Simulation summary

* HfIr3Rh3As4 (No. 38), +2% biaxial strain in the (100) plane: rev-vdW-DF2 mean density of states in a window of roughly ±0.4 eV centred on EF 0.508 states/eV per atom, strain energy 5.705 meV per atom, mean biaxial stress (tension positive) 2.484 GPa
* Mo4GaSe8 (No. 216): DFT-r2SCAN (remark: doubtful) mean density of states in a window of roughly ±0.4 eV centred on EF 0.353 states/eV per atom, spin polarisation of the electronic states near the Fermi level -43.65 %
* iron digermanide (No. 69), at 10 GPa: DFT-PBE mean density of states in a window of roughly ±0.4 eV centred on EF 0.446 states/eV per atom, largest atomic spin magnetic moment 1.179 μB [measured: FeGe2 (tetragonal Al2Cu type, I4/mcm) at ambient pressure: ordered moment = 1.2 μB (for Fe)]
* CoCu9Al2 (No. 164), at 2.5 GPa: LDA (VWN) mean density of states in a window of roughly ±0.4 eV centred on EF 0.494 states/eV per atom, spin polarisation of the electronic states near the Fermi level -33.41 %, largest atomic spin magnetic moment 1.236 μB